Calculated properties

At the PET-OMAD-S (machine-learned potential) level, SiGe in I-4m2 shows an atomic volume of 16.6 A^3/atom. According to HSE06, Cd2PbGeO6 in R3 has a calculated direct gap Eg,dir of 1.334 eV. According to rSCAN, MgHgPb3Te5 in R3m, No. 160 (remark: doubtful: the gap is so narrow that the bands may be crossed or inverted) has a calculated direct gap Eg,dir of 0.747 eV. Experiment gives Si3N4 (P63/m) a volume of 10.40 Å³/atom (295 K, diffraction). At the vdW-DF-cx level, willemite-II silicon nitride in I-43d, No. 220 shows an atomic volume of 9.8 A^3/atom. At the PBEsol level, YZnSn in Imma shows a frequency of the lowest Γ-point optical mode (negative values denote imaginary frequencies) of 34.83 1/cm. At the rev-vdW-DF2 level, ScGe2SbSe5 in P3m1, No. 156 shows an E_f of -0.67 eV atom⁻¹. According to LAK, LaAs3O8 in Cm, No. 8 (remark: doubtful) has a directional harmonic mean hole mass ⟨1/mh*⟩⁻¹ of 3.567 mₑ. According to PBEsol, NaScZr2O6 in Pmm2 has a mass density of 4.167 g/cm^3, a mean nearest-neighbour distance of 2.065 Å, a cell length a of 4.004 Å, a b of 8.236 Å, a unit-cell edge length c of 4.185 Å and a ⟨dNN⟩ (Sc site, 8-fold coordination) of 2.536 Å. At the PBEsol level, Hf2SnO6 in P-3m1 (at 2.5 GPa) shows an effective mass of electrons of 0.59 mₑ. According to HSE06@PBE, Zn2SSe in P63mc has a calculated bandgap energy of 2.40 eV. At the GW (G0W0 from PBE) level, LiAgCl2 in R-3m, No. 166 shows a calculated bandgap energy of 4.39 eV. According to PET-OMat-S (machine-learned potential), Ti3Nb3SnSb in R3 has an arithmetic mean of the Voigt and Reuss shear moduli of 35.78 GPa, a polycrystalline Young's modulus (Hill) of 98.32 GPa, an elastic stiffness coefficient c11 of 176.4 GPa, an elastic stiffness coefficient c12 of 102.8 GPa, an elastic stiffness coefficient c13 of 111.6 GPa and an elastic stiffness coefficient c33 of 163.9 GPa. At the PET-OMat-S (machine-learned potential) level, SnSi11 in C222 shows an atomic volume of 16.5 A^3/atom. At the GFN1-xTB (tight binding) level, wurtzite InAs in P63mc (+1% biaxial strain in the (0001) plane) shows a frequency of the lowest Γ-point optical mode (negative values denote imaginary frequencies) of 17.45 1/cm. At the PBEsol level, MgPb2Se2Te in P-3m1, No. 164 (+2.4% uniaxial strain along [0001]) (remark: without LO-TO splitting) shows a highest optical phonon frequency at Γ of 213 1/cm. At the r2SCAN+D3(BJ) level, Mo3WSeTe7 in Pm, No. 6 (+1.6% biaxial strain in the (001) plane) shows a longest Te bond length in the first coordination shell of 2.839 Å and a strain perpendicular to the (001) plane of -2.243 %. At the PBEsol level, Mo4MnFeB4 in P4/m (+3% biaxial strain in the (001) plane, other dimensions held) shows a mean nearest-neighbour distance of 2.167 Å, a d_min(Fe–first shell) of 2.385 Å and a longest Fe bond length in the first coordination shell of 2.385 Å. At the HSE06@PBE level, chalcopyrite BeGeP2 (-3% uniaxial strain along [001]) shows a calculated direct gap Eg,dir of 1.530 eV. In the lab, FeF2 (amorphous) shows a saturation moment per atom of 1.3 μB (film, approximate; saturated at high field, below 21 K, magnetization). According to r²SCAN, rutile-type iron(II) fluoride (-1% biaxial strain in the (001) plane) has a net magnetization of 0.00 μB per atom. At the PET-OMAD-S (machine-learned potential) level, Ca2OsLiO6 in Fm-3m, No. 225 (at 3 GPa) shows an atomic volume of 10.7 A^3/atom. According to PBE, Ge3Sn3N8 in P-6, No. 174 (remark: doubtful: it includes the strain energy of another functional's geometry) has an E_f of 0.20 eV atom⁻¹. According to PBE, chalcopyrite cadmium silicon arsenide in I-42d, No. 122 (+4.5% biaxial strain in the (001) plane, other dimensions held) has a frequency of the lowest Γ-point optical mode (negative values denote imaginary frequencies) of 48.97 1/cm. According to PET-OMAD-S (machine-learned potential), RbCuTiN2 in P-4m2 has a frequency of the lowest Γ-point optical mode (negative values denote imaginary frequencies) of 63.84 1/cm. At the PBE+D3 level, CuPbSrO3 in Imm2, No. 44 (at 2.5 GPa) shows a density of states within about 0.2 eV of the Fermi energy of 0.130 states/eV per atom. According to PBEsol, Ni3Pt in R-3m, No. 166 (no spin) has a relative energy E_rel (FM-initialized state taken as zero) of 53.93 meV per Ni atom. According to PBE, AuNa5O2S in P4/mmm, No. 123 (-0.8% biaxial strain in the (001) plane) has a cell length a of 4.555 Å, a unit-cell edge length c of 8.590 Å, a mass density of 3.503 g/cm^3, a mean nearest-neighbour distance of 2.282 Å, a d_min(S–first shell) of 3.024 Å and a longest S bond length in the first coordination shell of 3.221 Å. According to revPBE, VNbTaN3 in P-6m2, No. 187 (P-6m2 order with 0% unlike pairs) has a calculated bandgap energy of 0.00 eV. At the SevenNet-0+D3(BJ) (machine-learned potential) level, GeSi5N8 in Pm (-0.8% biaxial strain in the (001) plane) shows a strain energy Es of 1.833 meV/atom and an average in-plane normal stress (+ tensile, − compressive) of -3.425 GPa. In experiments on CsI (Pm-3m), the band gap is 6.3 eV (B2 (CsCl-type)). At the r²SCAN level, CsCl-type CsI in Pm-3m shows a calculated bandgap energy of 4.50 eV. At the PBEsol level, SrCaNF in R3m, No. 160 (+0.5% biaxial strain in the (0001) plane) shows a frequency of the lowest Γ-point optical mode (negative values denote imaginary frequencies) of 121.6 1/cm. At the PET-MAD-S 1.6 (machine-learned potential) level, Sc4YN5 in C2/m (remark: without LO-TO splitting) shows a highest optical phonon frequency at Γ of 618 1/cm. At the PBE level, cadmium germanium nitride in P3m1, No. 156 shows an elastic stiffness coefficient c13 of 74.40 GPa, an elastic stiffness coefficient c33 of 267.5 GPa and an elastic stiffness coefficient c44 of 38.08 GPa.